Task: estimate the r2SCAN meta-GGA result for InAlB₂N₄ (P3m1).
Answer: mean atomic volume 9.3 A^3/atom

Task: estimate the PET-OMat-S (machine-learned potential) result for rhombohedral BaTiO₃ (ε_[0001] = -2%, uniaxial).
Answer: mean atomic volume 13.3 A^3/atom
Measurements on unstrained BaTiO3 (R3m) find a volume of 12.84 Å³/atom (diffraction).

Task: estimate the GGA-PBEsol result for TaN (P63/mmc).
Answer: mean atomic volume 10.5 A^3/atom
Experimentally, it has a volume of 9.89 Å³/atom (diffraction).

Task: estimate the GGA-PBE result for Cd₄Se₃S (P4̄3m) (biaxially strained by +0.5% in the (001) plane).
Answer: mean atomic volume 28.9 A^3/atom

Task: estimate the AM05 result for face-centered cubic Pt.
Answer: mean atomic volume 14.9 A^3/atom
In experiments on it, the volume is 15.09 Å³/atom (diffraction).

Task: estimate the GGA-PBE result for Hg3Cd (P63/mmc) (remark: doubtful).
Answer: mean atomic volume 25.7 A^3/atom

Task: estimate the GGA-PBE result for LaYAl₂O₆ (P4/mmm) (under 2.5 GPa pressure).
Answer: mean atomic volume 10.6 A^3/atom

Task: estimate the GGA-PBE result for simple cubic Bi.
Answer: mean atomic volume 35.1 A^3/atom
In experiments on Bi (R-3m), the volume is 35.39 Å³/atom (diffraction).

Task: estimate the GGA-PBEsol result for hcp Cd (P63/mmc) (at 2 GPa).
Answer: mean atomic volume 20.3 A^3/atom
In experiments on Cd (P63/mmc) at ambient pressure, the volume is 21.59 Å³/atom (diffraction).

Q: What does GGA-PBEsol give for Sc₂Pd₃Al₃ (P4̄m2) (biaxially strained by +0.75% in the (001) plane)?
A: The mean atomic volume is 16.2 A^3/atom.

Task: estimate the GGA-PBEsol result for BaSrTi₂O₆ (Amm2).
Answer: mean atomic volume 12.3 A^3/atom

Task: estimate the PET-OMat-S (machine-learned potential) result for Ta2As3P (Cm) (-2% uniaxial strain along [001]).
Answer: mean atomic volume 17.7 A^3/atom

Q: What does PBE+D3(BJ) give for Sn₂SSe₂Te (P3m1) (biaxially strained by +2% in the (0001) plane)?
A: The mean atomic volume is 26.1 A^3/atom.

Q: What does r2SCAN meta-GGA give for Cu2InAlO4 (C2/m) (+1% biaxial strain in the (001) plane)?
A: The mean atomic volume is 11.9 A^3/atom.

Q: What does PET-MAD-S 1.6 (machine-learned potential) give for AlRh (C2/m)?
A: The mean atomic volume is 13.7 A^3/atom.

Task: estimate the GGA-PBE result for Cu₅NiO₈ (R3̄m).
Answer: mean atomic volume 10.3 A^3/atom

Task: estimate the Stillinger-Weber (force field) result for HgZnTe₂ (P3m1) (biaxially strained by -0.75% in the (0001) plane).
Answer: mean atomic volume 30.6 A^3/atom

Task: estimate the r2SCAN meta-GGA result for HfWC (P3m1).
Answer: mean atomic volume 14.0 A^3/atom

Task: estimate the PBE+D3(BJ) result for ZrCl₃ (P6₃/mcm).
Answer: mean atomic volume 26.1 A^3/atom
In experiments on ZrCl3 (C2/m), the volume is 40.84 Å³/atom (diffraction).

Q: What does PBE+D3(BJ) give for WNb₃Se₇Te (P3m1) (biaxially strained by +1.5% in the (0001) plane)?
A: The mean atomic volume is 21.9 A^3/atom.

Q: What does GGA-PBEsol give for Cu₂InGaTe₄ (I4̄) (ε_[001] = -1.5%, uniaxial)?
A: The mean atomic volume is 28.0 A^3/atom.

Q: What does GGA-PBEsol give for KMgScN₂ (P4̄m2) (under 3 GPa pressure)?
A: The mean atomic volume is 17.7 A^3/atom.

Q: What does PET-OMat-S (machine-learned potential) give for Ni₃In₂PBr (R3m) (biaxially strained by +2% in the (0001) plane)?
A: The mean atomic volume is 17.6 A^3/atom.

Q: What does PBE+D3(BJ) give for Hf₃TiS₄Se₄ (P3m1)?
A: The mean atomic volume is 22.1 A^3/atom.